crystal, symmetry, system, experimental value, functional, remark, electron affinity [eV]
TiSn2S4Se2, C2/m, "sheet, 2 layers", -, PBE+D3(BJ), -, 5.78
alpha-Bi2O3 (100) surface, P21/c, 10.8 Å thick film, -, r2SCAN+rVV10, -, 1.89
tetragonal YOI, P4/nmm, "sheet, number of layers: 2", -, LDA, -, 3.12
monoclinic Ga5AlP6 (010) surface, Cm, 5.8 Å thick film, -, HSE06@PBE, -, 4.91
trigonal InScO3 (11-20) surface, P3m1, 8.4 Å thick film, -, r2SCAN, -, 3.48
HgTe, -, "(110) film, about 7 Å thick, with selenium in place of the outermost tellurium", -, PBE, -, 4.89
SrZrO3, Pnma, "(001) surface, 8.6 Å film", -, PBE, -, 1.90
CuIn2PS2, I-4m2, "(100) surface, 8.0 Å film", -, HSE06, -, 4.34
InN, F-43m, "(110) surface, 14.1 Å film", InN (P63mc): electron affinity 5.8 eV (approximate value), PBEsol, -, 4.94
HfSe2, P21/c, "(001) surface, 13.2 Å film", -, RPBE, -, 4.23
wurtzite CdTe (10-10) surface, -, 16.1 Å thick film, "CdTe (zinc blende, F-43m): electron affinity 4.3 eV", WC, -, 4.33
monoclinic MgLa2TiO6 (010) surface, P21/c, 8.4 Å thick film, -, PBE, -, 2.75
MgTiO3, -, "(0001) film, about 9 Å thick, with tin in place of the outermost magnesium", -, PBE, -, 2.77
rhombohedral B2NP (11-20) surface, R3m, 7.3 Å thick film, -, HSE06, -, 4.44
SnBiSbTe4, P21/m, "sheet, 1 layer", -, HSE06@PBE, -, 4.10
orthorhombic Ta2O5 (110) surface, Cmmm, 11.1 Å thick film, Ta2O5 (phase not stated): electron affinity 3.3 eV, PBEsol, -, 4.21
chalcopyrite AgInSe2, I-42d, "(110) surface, 6.6 Å film", -, PBE, -, 4.31
GaAlN2, P3m1, "(11-20) surface, 6.3 Å film", -, LDA, -, 3.88
HfSSe, P3m1, "sheet, 2 layers", -, r2SCAN, doubtful, 5.02
BAs, P3m1, "sheet, 3 layers", -, rev-vdW-DF2, -, 4.57
monoclinic B3Al2As5 (100) surface, C2, 12.4 Å thick film, -, PBE, -, 3.72
NiGa2S4, -, sheet, -, r2SCAN, -, 3.84
α-quartz SiO2 (0001) surface, P3121, 10.9 Å thick film, SiO2 (phase not stated): electron affinity 0.9 eV, PBEsol, -, 4.65
rocksalt RbF (001) surface, -, 8.6 Å thick film, -, HSE06@PBE, -, 0.69
monoclinic AlGa2B3N6 (010) surface, Cm, 12.9 Å thick film, -, HSE03, "doubtful: the cells may differ in a second way, such as a distortion that only some of them made, so their differences needn't come from the stated change", 2.69
monoclinic CdSnO3 (001) surface, C2/m, 14.1 Å thick film, -, HSE06@PBE, -, 5.91
corundum-type In2O3 (0001) surface, R-3c, 4.9 Å thick film, In2O3 (Ia-3): electron affinity 4.3 eV, HSE06@PBE, -, 4.17
monoclinic TaVO5 (010) surface, P21/m, 3.7 Å thick film, -, PBE+U, -, 4.53
diamond cubic Si (111) surface, Fd-3m, 6.3 Å thick hydrogen-passivated film, -, PBE, -, 3.51
hexagonal GaN (10-10) surface, -, 11.0 Å thick film, "electron affinity 4.06 eV ((10-10) face, scanning tunnelling spectroscopy in vacuum)", PBE, -, 4.04
orthorhombic ScInAlN3 (010) surface, Imm2, 8.9 Å thick film, -, PBE, -, 2.69
wurtzite ZnSe, P63mc, "(11-20) surface, 6.1 Å film", "ZnSe (cubic, F-43m): electron affinity 4.09 eV", HSE06@PBE, -, 3.46